Computed values

At the N12 level, the point defect Mn_Al in D0c Pt₃Al (sublattice concentration 1/8) (remark: doubtful: the cell's symmetry or starting geometry may have kept it from a lower structure) shows a density of states within about 0.4 eV of the Fermi level of 0.668 states/eV per atom and a spin polarisation near the Fermi level of 8.14 %.

At the GGA-PBEsol level, the (110) surface plane of TiMnRh₂ in P4/mmm (thickness t = 6.5 Å) (remark: doubtful) shows a spin polarisation near the Fermi level of 16.34 %.

At the PET-OMat-S (machine-learned potential) level, La4N2SSe2 in C2/m (remark: without LO-TO splitting) shows a highest zone-center phonon of 550 cm-1.

At the GGA-PBEsol level, a neutral Ra vacancy in Ra2MgF6 in I4/mmm (45-atom cell) shows a net spin moment of the cell of 2 μB and a largest spin moment on one atom of 0.238 μB.

According to HSE06@PBE, a two-dimensional (2D) nanosheet of tungstenite (tungsten(IV) sulfide) in P6₃/mmc (1L nanosheet) has an electron affinity of 3.54 eV. Experimentally, WS2 (R3m) has an electron affinity of 3.62 eV (film, 1 layer, inverse photoemission with UPS).

According to MACE-MPA-0 (machine-learned potential), Ti₅MnIr₆ in P2/m (remark: not the ground state) has a lowest optical phonon at the zone centre (negative if imaginary) of 59.52 cm⁻¹.

At the GGA-PBEsol level, Pt2Ni in I4/mmm shows a magnetic moment of 0.45 μB/atom.

According to GGA-PBEsol, the point defect Snᵢ× in Mg₄Sn₃ in Immm (35-atom simulation cell, Mg-rich chemical potentials) has a formation energy of 1.81 eV.